DFT results

| crystal | symmetry | system | theory | remark | result | observed |
|---|---|---|---|---|---|---|
| AlSiCN | P3m1 | +1.2% biaxial strain in the (0001) plane | r2SCAN50 | - | calculated VBM–CBM gap 7.19 eV | - |
| MoAlB MAB phase | - | - | PBEsol | - | near-Fermi-level density of states (DOS, window half-width ≈ 0.2 eV) 0.236 states/eV per atom; intraband plasma frequency ω_p (isotropic average) 3.139 eV; bulk resistivity × MFP, directional mean 23.81 10⁻¹⁶ Ω m² | - |
| Sr₂Au₂NiO₂Se₂ | I4/mmm, No. 139 | - | AM05 | doubtful | maximum local spin moment 0.294 μB | - |
| LaRhAsO | P4/nmm | - | LDA | - | calculated VBM–CBM gap 0.00 eV | - |
| MgZn2O3 | P3m1 | +3% biaxial strain in the (0001) plane, other dimensions held | PBEsol | - | ΔE vs. the undeformed cell 19.70 meV/atom; mean in-plane stress (negative in compression) 8.606 GPa | - |
| AgAl2S3I | Cm | - | PBEsol | - | Hill shear modulus 18.39 GPa; polycrystalline Young's modulus (Hill) 47.99 GPa; VRH Poisson's ratio 0.305; longitudinal sound velocity v_l (polycrystalline) 4.128 km s⁻¹; v_t (polycrystal) 2.187 km s⁻¹ | - |
| LaIrPt | P-6m2, No. 187 | - | r²SCAN | - | formation energy per atom -0.90 eV per atom | - |
| yttrium sesquiselenide | R-3c, No. 167 | - | LDA | - | electron effective mass 0.86 m₀ | - |
| AgCo₄Sn | F-43m, No. 216 | - | MACE-MPA-0 (machine-learned potential) | - | longitudinal sound velocity v_l (polycrystalline) 4.654 km s⁻¹; v_t (polycrystal) 2.186 km s⁻¹; elastic Debye temperature θ_D 307.2 K | - |
| scandium tantalate | P2/c, No. 13 | using the ScBiO₄ cell parameters | r²SCAN | - | ε(0) 35.1 | - |
| LiYSe₂ | P4/mmm, No. 123 | - | SCAN0 | - | calculated VBM–CBM gap 1.90 eV | - |
| Cu₂InGaTe₄ | I-4, No. 82 | +1.5% (110) biaxial strain | HSE06 | - | calculated direct gap E_g,dir 1.036 eV; ΔE vs. the undeformed cell 3.840 meV/atom; mean in-plane stress (negative in compression) 1.383 GPa | Cu2InGaTe4 (alloy, I-42d): band gap = 1.27 eV (film, optical absorption) |
| BaPdZn₂ | R-3m, No. 166 | - | PBEsol | - | average volume per atom 23.3 Å^3/atom | - |
| In₃Ga₃Sb₂AsP₃ | Cm, No. 8 | - | PBEsol | - | longitudinal sound velocity v_l (polycrystalline) 4.433 km s⁻¹; v_t (polycrystal) 2.469 km s⁻¹; elastic Debye temperature θ_D 277.3 K | - |
| Ni₇Ge | Fm-3m, No. 225 | +3.6% (001) biaxial strain | PBEsol | - | near-Fermi-level density of states (DOS, window half-width ≈ 0.2 eV) 1.340 states/eV per atom; spin polarization ratio near the Fermi energy -60.50 %; maximum local spin moment 0.574 μB; ΔE vs. the undeformed cell 16.93 meV/atom; mean in-plane stress (negative in compression) 6.264 GPa | - |
| VCrRu₂ | P4/mmm, No. 123 | - | PBEsol | doubtful: the cell and its end members may not have kept one structure | energy of mixing ΔE_mix (reference states: VRu and CrRu, both in space group Pm-3m) -25.76 meV/atom | - |